Computed values

## Rb2HgGeSe4 (#121)
PET-OMat-S (machine-learned potential) results
shear modulus (Hill average): 7.68 GPa
Young's modulus (Hill average): 20.09 GPa
elastic constant C11: 28.28 GPa
elastic constant C12: 10.10 GPa
elastic constant C13: 6.38 GPa
elastic constant C33: 61.23 GPa

## Ba2Au6Ge3(10-10) surface (#189), 6.8 Å slab
r2SCAN+SOC results
work function: 3.0 eV

## Ni3Sn7 (Im-3m), neutral Sn-on-Ni antisite, 40-atom cell
r2SCAN results
mean outward shift of the defect site's first shell of neighbours: 0.247 Å
largest shift of a host atom: 0.325 Å

## Y4CBi2 (Fmmm)
HSE06 results
density of states within about 0.4 eV of the Fermi level: 0.612 states/eV per atom

## CrCoP (#62)
vdW-DF-C09 results
density of states within about 0.4 eV of the Fermi level: 1.027 states/eV per atom
spin polarisation near the Fermi level: 22.43 %
largest spin moment on one atom: 1.162 μB

## Co2AlGe2 (P-3m1), neutral Co vacancy, 30-atom cell, from the pure elements
r2SCAN results
remark: doubtful: it includes the strain energy of another functional's geometry
formation energy: 0.6 eV

## Ga5AlP4As2(010) surface (#8), 11.7 Å slab
LDA results
remark: doubtful: it includes the strain energy of another functional's geometry
surface energy: 0.9 J/m²

## Mo2WPt6Ni3 (#65)
r2SCAN results
density of states within about 0.4 eV of the Fermi level: 1.084 states/eV per atom

## ordered InP0.25As0.75(010) surface (#8), 6.4 Å slab
HSE06 results
electron affinity: 4.3 eV

## Rb2InBiBrCl5 (P1)
HSE06 results
formation energy: -1.4 eV per atom

## scheelite-type ScVO4(001) surface, 10.5 Å slab
r2SCAN+D3(BJ) results
calculated smallest direct gap: 2.790 eV
lab value: bulk ScVO4 (I41/amd): optical gap 3.49 eV (77 K, lowest band of the luminescence excitation spectrum)

## Cd8SSe7 (P3m1), neutral Se vacancy (site 1 of 7), 48-atom cell, from the pure elements
PBEsol results
formation energy: 2.7 eV